Calculated properties

Q: What does PBEsol give for LaRuC2 in P41, No. 76?
A: The formation energy per atom is -0.18 eV atom⁻¹.

Experimentally, ZrO2 (P21/c) has a volume of 11.88 Å³/atom (diffraction).
Q: What does optB88-vdW give for anatase-type zirconium dioxide?
A: The volume is 14.6 Å³/atom.

Task: estimate the rMS-RPBEl result for NbPt4Se8Te2 in P3m1, No. 156 (+2.4% (0001) biaxial strain).
Answer: calculated band gap Eg 0.00 eV

When unstrained MgMoN2 (P63/mmc) is measured, the volume is 9.68 Å³/atom (298 K, diffraction).
Task: estimate the CHGNet 0.3.0+D3(BJ) (machine-learned potential) result for layered hexagonal MgMoN2 (+1.5% (0001) biaxial strain).
Answer: volume 9.7 Å³/atom

Task: estimate the r2SCAN result for Ir4NiCu5 in P3m1, No. 156.
Answer: volume 12.8 Å³/atom

Q: What does HSE06 give for Ti5CrN6 in C2/m, No. 12 (remark: not the ground state; doubtful)?
A: The formation energy per atom is -1.63 eV atom⁻¹.

Task: estimate the LDA result for MgY2Pd3 in P4/mmm.
Answer: calculated band gap Eg 0.00 eV

Task: estimate the SevenNet-0 (machine-learned potential) result for FeAlGe in P42/mmc.
Answer: energy per atom referenced to the P4/nmm structure 45.35 meV per atom

Q: What does HSE06 give for SrPb2Te3 in P-3m1, No. 164 (lattice parameters set to SrSn2Te3 values)?
A: The θD from the mean sound velocity is 192.9 K.

Q: What does PET-OMAD-S (machine-learned potential) give for IrCu5 in P4/mmm, No. 123?
A: The isotropic shear modulus μ (Hill approximation) is 68.31 GPa, the Young's modulus E in the Hill approximation is 182.0 GPa, the stiffness matrix element C11 is 263.9 GPa, the stiffness matrix element C12 is 147.4 GPa, the stiffness matrix element C13 is 155.3 GPa and the stiffness matrix element C33 is 198.4 GPa.

Task: estimate the mBJ result for Rb2KNb3O9 in P3m1.
Answer: optical transition energy (median) 7.536 eV

Q: What does r2SCAN give for InAl7As7P in Cm, No. 8 (remark: doubtful)?
A: The average electron effective mass is 0.33 m_0.

Task: estimate the LDA result for ZnNi3S4 in P-43m, No. 215.
Answer: electronic DOS in a window of about ±0.2 eV centered on the Fermi energy 0.840 states/eV per atom

Q: What does PBEsol give for BaAu3Ni2 in P6/mmm, No. 191?
A: The formation energy per atom is -0.26 eV atom⁻¹.

Q: What does HSE06 give for LaCoGe in P4/nmm, No. 129 (-2.25% biaxial strain in (001), no Poisson relaxation)?
A: The calculated band gap Eg is 0.00 eV.

Task: estimate the PBEsol result for Pb2Sn2STe3 in P4/mmm, No. 123.
Answer: volume 30.4 Å³/atom

Task: estimate the r2SCAN result for ZrTaTi2Si4 in Pmmm.
Answer: formation energy per atom -0.44 eV atom⁻¹

Q: What does AM05 give for Nb4MnRu in Pmma (remark: doubtful: it includes the strain energy of another functional's geometry)?
A: The formation energy per atom is -0.12 eV atom⁻¹.

Q: What does PBEsol give for a two-dimensional (2D) nanosheet of plutonium trichloride (PuCl3)?
A: The lowest zone-center optical phonon frequency (negative if imaginary) is 44.13 1/cm.

Task: estimate the HSE06 result for BaSiBr6 in Fm-3m.
Answer: calculated smallest valence-to-conduction band gap at the same k-point 2.642 eV

Task: estimate the r2SCAN result for Y2ScGaO6 in R-3, No. 148 (remark: doubtful).
Answer: directional harmonic mean hole mass ⟨1/mh*⟩⁻¹ 1.564 m_0

Task: estimate the r²SCAN+D3(BJ) result for HfSnS4 in C2/m, No. 12 (-3% (100) biaxial strain).
Answer: volume 21.8 Å³/atom

Task: estimate the r²SCAN-L result for ReNi2Pd2Cu3 in P4mm, No. 99.
Answer: net magnetic moment μ 0.26 Bohr magnetons per atom

Q: What does HSE06 give for ordered Hg0.75Zn0.25S in Amm2, No. 38 (lattice parameters set to Hg3ZnSe4 values)?
A: The calculated band gap Eg is 0.63 eV.

Task: estimate the PET-OMat-S (machine-learned potential) result for Mg2Hf2SbAs in Cmcm, No. 63 (+0.5% (001) biaxial strain).
Answer: total energy per atom referenced to zero strain 0.506 meV per atom and ⟨σ∥⟩ (tension positive) 0.741 GPa

Task: estimate the PBEsol+DMFT result for Y2FeAl4Ge2 in I4/mmm.
Answer: highest long-lived on-site d-electron moment in the paramagnetic (PM) phase 0.230 Bohr magnetons, highest instantaneous on-site magnetic moment of the d electrons 1.622 Bohr magnetons and quasiparticle mass enhancement 1.139

Task: estimate the r2SCAN result for La5CoSn in P4/mmm, No. 123 (-2.4% (001) biaxial strain).
Answer: volume 29.0 Å³/atom

Task: estimate the PET-OMat-S (machine-learned potential) result for Sr2PtAl in R3m, No. 160 (-1.2% (0001) biaxial strain).
Answer: volume 34.7 Å³/atom

Task: estimate the PBEsol+SOC result for Ca2Co3P in R-3m.
Answer: net magnetic moment μ 0.20 Bohr magnetons per atom

Task: estimate the r2SCAN result for Cu2ZnVS4 in I-4, No. 82.
Answer: formation energy per atom -0.74 eV atom⁻¹

Q: What does HSE06 give for CsHTe in P21/m, No. 11 (under 2 GPa pressure)?
A: The calculated band gap Eg is 2.36 eV.

Task: estimate the rMS-RPBEl result for MgTiCuGa in Pmmm, No. 47.
Answer: formation energy per atom -0.22 eV atom⁻¹